Simulation summary

Mn₃Zn₂Ge₅ (space group #19) by r2SCAN meta-GGA -> maximum on-site magnetic moment 3.61 μ_B, magnetic polarization J 0.00 T, absolute spin polarisation at the Fermi level 0.00 %, energy of the lowest non-ferromagnetic order relative to the ferromagnetic state -70 meV per magnetic atom
BaFe₂TiO₆ (space group #8) by r2SCAN+U (remark: the magnetic order is undecided) -> maximum on-site magnetic moment 3.92 μ_B, magnetic polarization J 0.36 T, energy of the lowest non-ferromagnetic order relative to the ferromagnetic state -217 meV per magnetic atom
YFe₂AlC (space group #63) by r2SCAN meta-GGA -> maximum on-site magnetic moment 1.96 μ_B, magnetic polarization J 0.00 T, absolute spin polarisation at the Fermi level 0.00 %, energy of the lowest non-ferromagnetic order relative to the ferromagnetic state -141 meV per magnetic atom
Cr₂IrSe₅ (space group #2) by r2SCAN+rVV10 -> maximum on-site magnetic moment 2.82 μ_B, magnetic polarization J 0.00 T, absolute spin polarisation at the Fermi level 0.00 %, energy of the lowest non-ferromagnetic order relative to the ferromagnetic state -30 meV per magnetic atom
CrGa₄Ge (space group #12) by r2SCAN meta-GGA -> maximum on-site magnetic moment 1.35 μ_B, energy of the lowest non-ferromagnetic order relative to the ferromagnetic state -16 meV per magnetic atom
Sr2CoSe4 (space group P21/c) by r2SCAN meta-GGA (remark: the magnetic order is undecided) -> maximum on-site magnetic moment 1.87 μ_B, magnetic polarization J 0.13 T, absolute spin polarisation at the Fermi level 99 %, energy of the lowest non-ferromagnetic order relative to the ferromagnetic state 0.0 meV per magnetic atom
Mg₂CrBi (space group #51) by r2SCAN+rVV10 -> maximum on-site magnetic moment 3.15 μ_B, magnetic polarization J 0.00 T, absolute spin polarisation at the Fermi level 0.00 %
VCrGe₂ (space group #12) by r2SCAN meta-GGA -> maximum on-site magnetic moment 2.88 μ_B, magnetic polarization J 0.00 T, absolute spin polarisation at the Fermi level 0.00 %
Gd3TiO6 (space group P1) by r2SCAN+U (remark: the magnetic order is undecided) -> maximum on-site magnetic moment 6.87 μ_B, magnetic polarization J 0.58 T, energy of the lowest non-ferromagnetic order relative to the ferromagnetic state -8.7 meV per magnetic atom
CoNi2Ge2 (space group P212121) by r2SCAN meta-GGA -> maximum on-site magnetic moment 0.90 μ_B, magnetic polarization J 0.00 T, absolute spin polarisation at the Fermi level 0.00 %, energy of the lowest non-ferromagnetic order relative to the ferromagnetic state -23 meV per magnetic atom
MnFeSe₂ (space group #122) by HSE06 hybrid DFT -> maximum on-site magnetic moment 4.40 μ_B, magnetic polarization J 0.12 T, energy of the lowest non-ferromagnetic order relative to the ferromagnetic state -98 meV per magnetic atom
CuAl₃O₆ (space group #8) by r2SCAN meta-GGA -> maximum on-site magnetic moment 1.06 μ_B, magnetic polarization J 0.00 T, energy of the lowest non-ferromagnetic order relative to the ferromagnetic state -4 meV per magnetic atom
FeGa (space group #123) by r2SCAN meta-GGA -> maximum on-site magnetic moment 2.60 μ_B, magnetic polarization J 0.00 T, absolute spin polarisation at the Fermi level 0.00 %, energy of the lowest non-ferromagnetic order relative to the ferromagnetic state -158 meV per magnetic atom
Mo₈O₂₁ (space group #5) by r2SCAN+U -> maximum on-site magnetic moment 0.92 μ_B, magnetic polarization J 0.00 T, energy of the lowest non-ferromagnetic order relative to the ferromagnetic state -4 meV per magnetic atom
MnRu₇Si₈ (space group #146) by r2SCAN meta-GGA -> maximum on-site magnetic moment 3.39 μ_B, magnetic polarization J 0.00 T, absolute spin polarisation at the Fermi level 0.00 %, energy of the lowest non-ferromagnetic order relative to the ferromagnetic state -29 meV per magnetic atom
Al₂MoO₅ (space group #14) by r2SCAN meta-GGA -> maximum on-site magnetic moment 0.20 μ_B, magnetic polarization J 0.00 T, absolute spin polarisation at the Fermi level 0.00 %, energy of the lowest non-ferromagnetic order relative to the ferromagnetic state -6 meV per magnetic atom
MnFe₂Sb₃ (space group #193) by r2SCAN meta-GGA -> maximum on-site magnetic moment 3.49 μ_B, magnetic polarization J 0.34 T, absolute spin polarisation at the Fermi level 9 %, energy of the lowest non-ferromagnetic order relative to the ferromagnetic state -69 meV per magnetic atom
Na₄SrLa₃V₆W₂O₂₄ (space group #5) by r2SCAN meta-GGA (remark: the magnetic order is undecided) -> maximum on-site magnetic moment 1.16 μ_B, magnetic polarization J 0.07 T, absolute spin polarisation at the Fermi level 39 %, energy of the lowest non-ferromagnetic order relative to the ferromagnetic state -36 meV per magnetic atom
CaIrO4 (space group C2/c) by r2SCAN meta-GGA -> maximum on-site magnetic moment 0.89 μ_B, magnetic polarization J 0.00 T, energy of the lowest non-ferromagnetic order relative to the ferromagnetic state -62 meV per magnetic atom
Ba₂Ag₄O₃ (space group #166) by r2SCAN meta-GGA (remark: the magnetic order is undecided) -> maximum on-site magnetic moment 0.45 μ_B, magnetic polarization J 0.03 T, absolute spin polarisation at the Fermi level 78 %, energy of the lowest non-ferromagnetic order relative to the ferromagnetic state 0.0 meV per magnetic atom
CoNb₂Mo₂S₈ (space group #44) by r2SCAN+rVV10 -> maximum on-site magnetic moment 2.25 μ_B, magnetic polarization J 0.00 T, energy of the lowest non-ferromagnetic order relative to the ferromagnetic state -29.1 meV per magnetic atom
CuIn₃O₆ (space group #206) by r2SCAN meta-GGA -> maximum on-site magnetic moment 0.98 μ_B, magnetic polarization J 0.00 T, energy of the lowest non-ferromagnetic order relative to the ferromagnetic state -25 meV per magnetic atom
CrB₂ (space group #141) by r2SCAN meta-GGA -> maximum on-site magnetic moment 1.95 μ_B, magnetic polarization J 0.98 T, absolute spin polarisation at the Fermi level 76 %, energy of the lowest non-ferromagnetic order relative to the ferromagnetic state 5 meV per magnetic atom [measured: CrB2 (hexagonal C32 (AlB2-type), P6/mmm): ordered moment 0.5 μB (single crystal, for Cr, neutron scattering)]
MgScHfTiO₆ (space group #146) by r2SCAN meta-GGA -> maximum on-site magnetic moment 0.62 μ_B, magnetic polarization J 0.00 T, energy of the lowest non-ferromagnetic order relative to the ferromagnetic state -3 meV per magnetic atom
LaYNi2Te5 (space group P1) by r2SCAN+rVV10 -> maximum on-site magnetic moment 0.92 μ_B, magnetic polarization J 0.01 T, absolute spin polarisation at the Fermi level 30 %
LaFe₂SbO₆ (space group #36) by r2SCAN meta-GGA -> maximum on-site magnetic moment 3.68 μ_B, magnetic polarization J 0.00 T, energy of the lowest non-ferromagnetic order relative to the ferromagnetic state -306 meV per magnetic atom
NiFeAl₂S₅ (space group #12) by r2SCAN+rVV10 (remark: the magnetic order is undecided) -> maximum on-site magnetic moment 3.64 μ_B, magnetic polarization J 0.24 T, absolute spin polarisation at the Fermi level 48 %, energy of the lowest non-ferromagnetic order relative to the ferromagnetic state -8.4 meV per magnetic atom
Mn₄AlSnGe (space group #129) by r2SCAN meta-GGA -> maximum on-site magnetic moment 3.93 μ_B, magnetic polarization J 0.00 T, absolute spin polarisation at the Fermi level 0.00 %, energy of the lowest non-ferromagnetic order relative to the ferromagnetic state -73 meV per magnetic atom
HgNbSe3 (space group P1) by r2SCAN+rVV10 (remark: the magnetic order is undecided) -> maximum on-site magnetic moment 0.55 μ_B, magnetic polarization J 0.08 T, absolute spin polarisation at the Fermi level 54 %, energy of the lowest non-ferromagnetic order relative to the ferromagnetic state 3 meV per magnetic atom
VPdCuP₂ (space group #31) by r2SCAN+rVV10 (remark: the magnetic order is undecided) -> maximum on-site magnetic moment 0.39 μ_B, magnetic polarization J 0.00 T, absolute spin polarisation at the Fermi level 0.00 %, energy of the lowest non-ferromagnetic order relative to the ferromagnetic state -1 meV per magnetic atom
CrO(PO₄) (space group #135) by r2SCAN+U -> maximum on-site magnetic moment 0.82 μ_B, magnetic polarization J 0.00 T, energy of the lowest non-ferromagnetic order relative to the ferromagnetic state -1 meV per magnetic atom
CaCo4N4 (space group I4/m) by r2SCAN meta-GGA -> maximum on-site magnetic moment 1.49 μ_B, magnetic polarization J 0.00 T, absolute spin polarisation at the Fermi level 0.00 %, energy of the lowest non-ferromagnetic order relative to the ferromagnetic state -58 meV per magnetic atom